formula; symmetry; system; experimental value; theory; remark; result
La3Al2I2; P-1; neutral Al_I (next to 1 I and 4 La), 28-atom cell; -; DFT-r2SCAN; -; density of states within about 0.4 eV of the Fermi level 0.597 states/eV per atom
Zr5Fe4Co; P4/mmm; -; -; MACE-MPA-0 (machine-learned potential); -; "shear modulus (Hill average) 50.09 GPa; Young's modulus (Hill average) 133.1 GPa; elastic constant C11 232.0 GPa; elastic constant C12 81.08 GPa; elastic constant C13 79.10 GPa; elastic constant C33 219.6 GPa"
marcasite-type PtBi2(110) slab; -; 8.6 Å film; -; DFT-r2SCAN; -; surface energy 0.77 J/m2
Ni3Au2In2(0001) slab; R-3m; 20.0 Å film; -; rMS-RPBEl; -; density of states within about 0.2 eV of the Fermi level 0.555 states/eV per atom
Ni2Zr2Ge3; P2_1/m; Mn_Ni, 1 in 8; -; DFT (LDA); -; density of states within about 0.4 eV of the Fermi level 0.483 states/eV per atom
SrAu2AgZn2(10-10) slab; P-3m1; 11.6 Å film; -; DFT-HSE06; -; calculated band gap 0.00 eV
NbRu3Si2; P4/mmm; neutral Nb-on-Ru antisite (13-fold site), 24-atom cell, from the pure elements; -; r²SCAN-L; doubtful: it includes the strain energy of another functional's geometry; formation energy 1.47 eV
Ca6RuO8; Fm-3m; Ir substituting for Ru, 1 in 4; -; DFT-r2SCAN; -; "density of states within about 0.4 eV of the Fermi level 0.217 states/eV per atom; spin polarisation near the Fermi level -73.58 %; net spin moment of the cell 7 μB; largest spin moment on one atom 1.492 μB"
BaLaAl2Ge2; P-3m1; -; -; DFT-PBEsol; -; volume 25.0 Å³/atom
Rb2NaTlF6; Fm-3m; Pb_Tl, 1 in 4; -; GW (G0W0 from r²SCAN); doubtful; calculated widest gap near the Fermi level 3.180 eV
NiCuF6(11-20) slab; R-3; 9.7 Å film; -; DFT-PBEsol; -; magnetic moment 0.25 μB/atom
α-SnSe; -; freestanding sheet, 3 layers; SnSe (alpha phase monolayer, staggered black-phosphorus type, Pnma): band gap = 2.12 eV (monolayer, film, 4.2 K, scanning tunneling spectroscopy); MS2; -; calculated band gap 0.87 eV
Sr2Zn4Ga3Ge; C222; Al_Ga (4-fold site), 1 in 9; -; BEEF-vdW; -; density of states within about 0.4 eV of the Fermi level 0.357 states/eV per atom
ordered GaTe0.375S0.625; P1; P_S (site 4 of 5), 1 in 10; -; HSE06+D3(BJ); doubtful; "net spin moment of the cell 0.500 μB; largest spin moment on one atom 0.117 μB"
Zr5S2(001) slab; C2/c; 6.4 Å film; -; DFT-HSE06; -; density of states within about 0.2 eV of the Fermi level 0.528 states/eV per atom
Hf3Co2Cu2Au; Ama2; -; -; TM; doubtful: it includes the strain energy of another functional's geometry; formation energy -0.29 eV/atom